First-principles data

Zr4CoGa (space group P4/mcc) by PET-OMat-S (machine-learned potential) => c11 153.8 GPa, c12 87.31 GPa, c13 64.64 GPa, c33 142.4 GPa, c44 41.27 GPa
Ta3W3Mo (space group Cm), Re substituting for W (site 1 of 3), 1 in 12 by r2SCAN+SOC => near-Fermi-level density of states (DOS, window half-width ≈ 0.4 eV) 0.590 states/eV per atom
(001)-oriented Fe4YbGe2 surface (space group P4_2/mnm, tetragonal), d_slab = 9.4 Å by GGA-PBEsol => ⟨d_NN⟩ 2.438 Å, film thickness measured between the outermost atomic centers 8.072 Å, min. internuclear distance 2.320 Å
SnW2S4Se2 (space group P1, triclinic), Te substitutional on S (TeS) (site 4 of 4), substitution level 1/16 by HSE (remark: doubtful: it includes the strain energy of another functional's geometry) => energy of substitution 0.7 eV
MoW2Te6 (space group P3m1, trigonal) by HSE => computed max. energy gap near E_F 1.225 eV, computed electronic gap between occupied and empty levels 1.225 eV
CaSr3F8 (space group I4/mmm, tetragonal), Na substitutional on Ca (NaCa), substitution level 1/4 by N12 => total spin moment m_s of the cell 1.001 Bohr magnetons, highest spin magnetic moment among all atomic sites 0.075 Bohr magnetons
imiterite (Ag2HgS2) (space group P21/c) by r²SCAN => volume 21 A^3/atom [measured: volume 20.34 Å³/atom (diffraction)]
SnSb2Te4 (space group R-3m, rhombohedral), Nb substitutional on Sn (NbSn), substitution level 1/4 by TM => total spin moment m_s of the cell 2.999 Bohr magnetons, highest spin magnetic moment among all atomic sites 1.763 Bohr magnetons
Ga8PAs4Sb3 (space group Cm, monoclinic) by HSE => lattice parameter along the a axis 26.97 Å, unit-cell edge length b 4.124 Å, cell length c 7.139 Å
K5AuBi2 (space group R-3m), neutral Au-on-Bi antisite, 32-atom cell by HSE (remark: doubtful: the k-mesh, or the interpolation on it, may be too coarse) => computed max. energy gap near E_F 0.365 eV, total spin moment m_s of the cell 2 Bohr magnetons, highest spin magnetic moment among all atomic sites 0.127 Bohr magnetons
VCaNaO4 (space group Cmcm, orthorhombic), Mo substitutional on vanadium (Mo_V), substitution level 1/4 by SCAN+rVV10 => computed max. energy gap near E_F 3.539 eV, computed electronic gap between occupied and empty levels 0.404 eV
Ag3Pt2Hf3 (space group P-62m, hexagonal) by HSE => elastic-constant Debye temperature T_D 224.0 K
Pb2YSbO6 (space group C2/m, monoclinic) by evGW0@PBEsol => computed max. energy gap near E_F 3.057 eV, computed electronic gap between occupied and empty levels 3.057 eV
strontium dithionate (space group R3, rhombohedral), two-dimensional crystal, 1-layer by r²SCAN => CBM depth below vacuum 1.8 eV
AlPtMg (space group Pnma, orthorhombic) by GGA-PBEsol => near-Fermi-level density of states (DOS, window half-width ≈ 0.4 eV) 0.343 states/eV per atom
sodium carbide (space group Immm, orthorhombic), Ba substitutional on Na (BaNa), substitution level 1/16 by r²SCAN (remark: doubtful: the moment doesn't fit the electron count, so bands are partly filled on this k-mesh) => total spin moment m_s of the cell 0.520 Bohr magnetons, highest spin magnetic moment among all atomic sites 0.032 Bohr magnetons
copper selenophosphate (space group Pmn2_1, orthorhombic), Ti substitutional on P (TiP), substitution level 1/4 by HSE => computed max. energy gap near E_F 1.359 eV [measured: Cu3PSe4 (Pmn21): optical gap 1.4 eV (at room temperature, by diffuse reflectance, on a powder)]
In7NP6 (space group Imm2, orthorhombic), neutral vacant In site (VIn) (site 4 of 4), simulation box of 28 atoms by DFT-LDA => computed electronic gap between occupied and empty levels 0.000 eV
MgCs2Br2Cl2 (space group I4/mmm, tetragonal) by revPBE0 => elastic-constant Debye temperature T_D 144.1 K
Sn3TaS2Se6 (space group P2/m, monoclinic) by r2SCAN+D3(BJ)+SOC => computed E_g 0.0 eV
Ir6NbTi5 (space group Immm, orthorhombic), neutral interstitial N atom (N_i), simulation box of 24 atoms by r²SCAN (remark: doubtful: the average over energy may be far from the value at the Fermi level itself, and can even change the other way) => near-Fermi-level density of states (DOS, window half-width ≈ 0.4 eV) 0.465 states/eV per atom
orthorhombic lanthanum titanium trioxide (space group Pnma, orthorhombic), Mn substitutional on Ti (MnTi), substitution level 1/8 by r²SCAN => spin polarisation near the Fermi level -28.24 %, total spin moment m_s of the cell 2.983 Bohr magnetons, highest spin magnetic moment among all atomic sites 4.216 Bohr magnetons
MgZn2WN4 (space group I-42m) by DD-RSH-CAM => computed max. energy gap near E_F 4.314 eV, computed electronic gap between occupied and empty levels 4.314 eV
Ni2PdIrSi2 (space group P4mm, tetragonal) by vdW-DF-cx => near-Fermi-level density of states (DOS, window half-width ≈ 0.4 eV) 0.383 states/eV per atom